With PBEsol, we obtain for the Ge$_{5}$Si$_{3}$C$_{2}$(100) surface (space group Imm2) (7.2 Å film) a density of states within about 0.2 eV of the Fermi energy of 0.301 states/eV per atom.

Calculations on the (001) surface of YScPd (space group Pnma) (4.2 Å film) with HSE06 yield a density of states within about 0.2 eV of the Fermi energy of 0.471 states/eV per atom.

With HSE12s+SOC, we obtain for PtAg$_{3}$ (space group I4/mmm) a density of states within about 0.2 eV of the Fermi energy of 0.233 states/eV per atom and a ⟨v$_{F}$⟩ of 11.24 10⁵ m/s.

With PBEsol, we obtain for the (11-20) surface of Zr6AlN (space group R-3) (8.4 Å film) a density of states within about 0.2 eV of the Fermi energy of 1.118 states/eV per atom.

With PBEsol, we obtain for the (110) surface of Y4Ag3Zn (space group P4/mmm) (10.1 Å film) a density of states within about 0.2 eV of the Fermi energy of 0.953 states/eV per atom.

With r2SCAN, we obtain for the (100) surface of HfCo2Al5 (space group I4/mmm) (3.9 Å film) a density of states within about 0.2 eV of the Fermi energy of 1.028 states/eV per atom.

When CoPt (P4/mmm) is measured, the ordered moment is 1.7 μB (powder, for Co, neutron diffraction). With HSE06, we obtain for CoPt (space group P4/nmm) (remark: doubtful: the cells may be in different spin or electronic states, so their differences needn't come from the stated change) a density of states within about 0.2 eV of the Fermi energy of 0.659 states/eV per atom, a spin polarisation near the Fermi level of -66.39 % and a largest single-site spin moment (m$_{max}$) of 2.280 μ_B.

Calculations on Nb (space group Fd-3m) with HSEsol yield a density of states within about 0.2 eV of the Fermi energy of 0.830 states/eV per atom.

With r2SCAN, we obtain for the Ca$_{5}$Ag(110) surface (space group P4/mmm) (5.3 Å film) a density of states within about 0.2 eV of the Fermi energy of 0.991 states/eV per atom.

With HSE06, we obtain for the Ba$_{8}$La(100) surface (space group I4/mmm) (6.3 Å film) a density of states within about 0.2 eV of the Fermi energy of 1.718 states/eV per atom.

With r2SCAN, we obtain for the ScPtIn$_{2}$(001) surface (space group Cmcm) (15.1 Å film) a density of states within about 0.2 eV of the Fermi energy of 0.473 states/eV per atom.

With r2SCAN, we obtain for the LaYbO$_{3}$ perovskite(100) surface (6.0 Å film) (remark: 4f levels left out) a density of states within about 0.2 eV of the Fermi energy of 1.673 states/eV per atom.

Calculations on Zr$_{2}$RhAu$_{6}$ (space group C2/m) with r2SCAN yield a density of states within about 0.2 eV of the Fermi energy of 0.388 states/eV per atom.

Calculations on the MoSi2-type Au$_{2}$Al(100) surface (10.0 Å film) with MVS yield a density of states within about 0.2 eV of the Fermi energy of 0.310 states/eV per atom.

With MS-B86bl, we obtain for a sheet of Hf2TiSe4Te2 (space group Cm) (2 layers) a density of states within about 0.2 eV of the Fermi energy of 0.224 states/eV per atom.

With r2SCAN, we obtain for the Zr$_{5}$FePt$_{2}$(100) surface (space group Pbam) (7.2 Å film) a density of states within about 0.2 eV of the Fermi energy of 0.622 states/eV per atom.

With PBEsol, we obtain for the (101) surface of PtAu4Cu5 (space group P4/mmm) (11.0 Å film) (remark: doubtful) a density of states within about 0.2 eV of the Fermi energy of 0.412 states/eV per atom.

With PBEsol, we obtain for Mg3Ga (space group Pm-3m) a density of states within about 0.2 eV of the Fermi energy of 0.389 states/eV per atom and a ⟨v$_{F}$⟩ of 10.34 10⁵ m/s.

Calculations on the (10-10) surface of La3PdGa3Ge2 (space group P-62m) (18.8 Å film) with r2SCAN+SOC yield a density of states within about 0.2 eV of the Fermi energy of 0.456 states/eV per atom.

With HISS, we obtain for a slab model of the (110) surface of Cr$_{4}$Al (about 9 Å thick ({310} on the underlying cubic axes), with Mo for the outermost Cr) a density of states within about 0.2 eV of the Fermi energy of 0.454 states/eV per atom.

With HSE12+SOC, we obtain for a 2D slab of TaWS$_{3}$Se (space group Pm) (2 layers) a density of states within about 0.2 eV of the Fermi energy of 0.231 states/eV per atom.

Calculations on the Nb$_{6}$Cu$_{7}$(10$\bar{1}$1) surface (space group R$\bar{3}$m) (8.4 Å film) with r2SCAN yield a density of states within about 0.2 eV of the Fermi energy of 0.836 states/eV per atom.

Calculations on the (100) surface of TaIr2Cu (space group I4/mmm) (7.9 Å film) with r2SCAN+SOC (remark: doubtful) yield a density of states within about 0.2 eV of the Fermi energy of 0.638 states/eV per atom.

With HSE06, we obtain for the HfGaAl(100) surface (space group P4/nmm) (5.8 Å film) (remark: doubtful) a density of states within about 0.2 eV of the Fermi energy of 0.555 states/eV per atom.

With r2SCAN, we obtain for the Fe$_{2}$CoNi$_{3}$(010) surface (space group Cmmm) (15.7 Å film) a density of states within about 0.2 eV of the Fermi energy of 0.653 states/eV per atom, a spin polarisation near the Fermi level of -57.52 % and a largest single-site spin moment (m$_{max}$) of 3.263 μ_B.

Calculations on the Ba$_{2}$Mg$_{6}$In(100) surface (space group C2/m) (15.9 Å film) with HSE06 (remark: doubtful) yield a density of states within about 0.2 eV of the Fermi energy of 0.479 states/eV per atom.

With r2SCAN, we obtain for the (100) surface of Ti4Mo3 (space group C2/m) (9.5 Å film) a density of states within about 0.2 eV of the Fermi energy of 1.198 states/eV per atom.

Calculations on the EuIrSn$_{2}$(001) surface (space group Cmcm) (11.2 Å film) with HSE06 yield a density of states within about 0.2 eV of the Fermi energy of 0.425 states/eV per atom, a spin polarisation near the Fermi level of 8.02 % and a largest single-site spin moment (m$_{max}$) of 6.943 μ_B.

Calculations on a slab model of the (010) surface of MgCoGa$_{2}$ (about 7 Å thick (on the ordered crystal's own axes), with Sn for the outermost Ga) with TM yield a density of states within about 0.2 eV of the Fermi energy of 0.674 states/eV per atom.

With HSE12, we obtain for Ta$_{4}$Nb$_{4}$Mo (space group I4/mmm) a density of states within about 0.2 eV of the Fermi energy of 0.924 states/eV per atom.

Calculations on a 2D slab of Ta$_{3}$WSe$_{8}$ (space group Cm) (2 layers) with HSE06+D3(BJ) yield a density of states within about 0.2 eV of the Fermi energy of 0.324 states/eV per atom.

With MS-B86bl, we obtain for the LuPb$_{2}$(101) surface (space group I4/mmm) (3.6 Å film) a density of states within about 0.2 eV of the Fermi energy of 0.682 states/eV per atom.